{"compound": "PtNiSi2", "space_group": "No. 26", "system": "(010) surface, 5.8 Å film", "method": "DFT (PBEsol)", "workfunction [eV]": 4.82}
{"compound": "SnPtS4", "space_group": "No. 12", "system": "2D form, 3 layers", "method": "rev-vdW-DF2", "avg. NN distance rNN [Å]": 2.436, "thickness excluding van der Waals radii [Å]": 13.96, "average spacing between adjacent layers [Å]": 5.566}
{"compound": "WTiO4", "space_group": "No. 119", "system": "(100) surface, 7.8 Å film", "method": "DFT (PBEsol)", "avg. NN distance rNN [Å]": 1.890, "slab thickness between the outermost nuclei [Å]": 6.738, "minimum interatomic distance [Å]": 1.791}
{"compound": "Al2CS", "space_group": "R3m", "system": "N substituting for C, under -2% of biaxial strain in the (0001) plane (on the ordered crystal's own axes), 1 in 7", "method": "HSEsol", "remark": "doubtful", "net spin magnetic moment per cell [μ_B]": 0.000, "maximum local spin moment [μ_B]": 0.000}
{"compound": "Mo2S2SeTe", "space_group": "P3m1", "system": "N substituting for Se (site 1 of 2), 1 in 6", "method": "r²SCAN+rVV10", "substitutional energy [eV]": 1.36}
{"compound": "PbZrO3", "space_group": "No. 99", "method": "DFT (PBEsol)", "one-third of the trace of the high-frequency dielectric tensor": 6.202, "mean long-wavelength refractive index": 2.490, "birefringence Δn (ne − no)": -0.073, "experiment": "PbZrO3 (Pbam): electronic permittivity 4.8, refractive index 2.16 (at 589 nm, least principal value)"}
{"compound": "CoCuSi4", "space_group": "No. 166", "system": "(11-20) surface, 7.8 Å film", "method": "DFT (PBE)", "remark": "doubtful", "near-Fermi-level density of states (DOS, window half-width ≈ 0.2 eV) [states/eV per atom]": 0.330}
{"compound": "PbBi", "space_group": "No. 225", "system": "(001) surface, 9.6 Å film", "method": "DFT-LDA", "workfunction [eV]": 4.52}
{"compound": "Li2Be2GeS", "space_group": "No. 99", "system": "neutral sulfur vacancy, 24-atom cell, from the pure elements", "method": "SevenNet-0+D3(BJ) (machine-learned potential)", "E_form [eV]": 3.01}
{"compound": "MgO", "space_group": "No. 216", "method": "MACE-MPA-0+D3(BJ) (machine-learned potential)", "volume per atom [Å^3/atom]": 11.9, "experiment": "MgO (Fm-3m): volume 9.31 Å³/atom (296 K, diffraction)"}
{"compound": "TiNbO4", "space_group": "I-4m2", "method": "revPBE", "magnetic moment per atom [μ_B/atom]": 0.10}
{"compound": "MgSn2O3", "space_group": "No. 11", "system": "(010) surface, 4.0 Å film", "method": "PET-OMat-S+D3(BJ) (machine-learned potential)", "surface energy per unit area [J m⁻²]": 0.76}
{"compound": "rh-In2O3", "system": "(0001) surface, 4.9 Å film", "method": "DFT (PBE)", "electron affinity (EA) [eV]": 4.48, "experiment": "In2O3 (Ia-3): electron affinity 4.5 eV"}
{"compound": "Bi2Sb2SeTe2S3", "system": "antimony-site silicon (3-fold site) in a sheet, 12.5% Si", "method": "DFT (PBE)", "thickness excluding van der Waals radii [Å]": 7.469, "average nearest-neighbor distance at the doped site [Å]": 2.177, "change in the in-plane area per atom [%]": 0.598}
{"compound": "CdCl2-type NiCl2", "system": "under -2% of biaxial strain in the (0001) plane", "method": "r²SCAN+rVV10", "theoretical width of the largest electronic gap close to EF [eV]": 2.039, "theoretical E_LUMO − E_HOMO [eV]": 2.039, "experiment": "unstrained NiCl2 (R-3m): band gap 4.7 eV"}
{"compound": "HfGa2", "space_group": "I41/amd", "method": "PET-OMAD-S (machine-learned potential)", "volume per atom [Å^3/atom]": 16.9, "experiment": "volume 17.36 Å³/atom (diffraction)"}
{"compound": "VHfS4", "space_group": "P2/m", "system": "sheet, 2 layers", "method": "hybrid DFT (HSE06)", "magnetic moment per atom [μ_B/atom]": 0.17}
{"compound": "zinc-blende CdTe", "method": "PBE+D3(BJ)", "Hill shear modulus [GPa]": 11.09, "polycrystalline Young's modulus (Hill) [GPa]": 30.78, "C11 [GPa]": 54.28, "C44 [GPa]": 16.28, "transverse acoustic velocity vT in polycrystalline form [km s⁻¹]": 1.379, "elastic Debye temperature θD [K]": 143.0, "experiment": "shear modulus 14.2 GPa, Young's modulus 35.9 GPa (ceramic, 298 K, hot pressed), C11 53.51 GPa (zincblende, 298 K), C44 19.9 GPa (cubic, single crystal), transverse speed of sound 1.7 km/s (zincblende, 300 K), Debye temperature 160 K (zincblende, calorimetric, low-temperature limit)"}
{"compound": "otavite (CdCO3)", "space_group": "R-3c", "method": "DFT (PBEsol)", "orientationally averaged effective hole mass (harmonic average) [mₑ]": 1.642, "highest Gamma-point phonon wavenumber of the calculated cell [cm-1]": 1389}
{"compound": "CuCr2S4", "space_group": "I41/amd", "method": "DFT (PBEsol)", "near-Fermi-level density of states (DOS, window half-width ≈ 0.4 eV) [states/eV per atom]": 0.407, "spin polarization ratio near the Fermi energy [%]": 80.88, "maximum local spin moment [μ_B]": 2.746}
{"compound": "orthorhombic tridymite (SiO2)", "space_group": "No. 20", "system": "(110) surface, 4.4 Å film", "method": "DFT (PBE)", "avg. NN distance rNN [Å]": 1.648, "slab thickness between the outermost nuclei [Å]": 2.291, "minimum interatomic distance [Å]": 1.628}
{"compound": "IrPtSi2", "space_group": "No. 26", "system": "(010) surface, 18.1 Å film", "method": "rev-vdW-DF2", "workfunction [eV]": 4.92}
{"compound": "beta-Sn", "space_group": "I41/amd", "system": "(110) surface, 12.4 Å film", "method": "DFT (PBEsol)", "workfunction [eV]": 4.43, "experiment": "Sn (white tin, I41/amd): work function 4.4 eV"}
{"compound": "MgZnO2", "space_group": "No. 166", "method": "DFT (r2SCAN)", "unit-cell parameter a [Å]": 2.996, "c-axis lattice parameter [Å]": 29.35}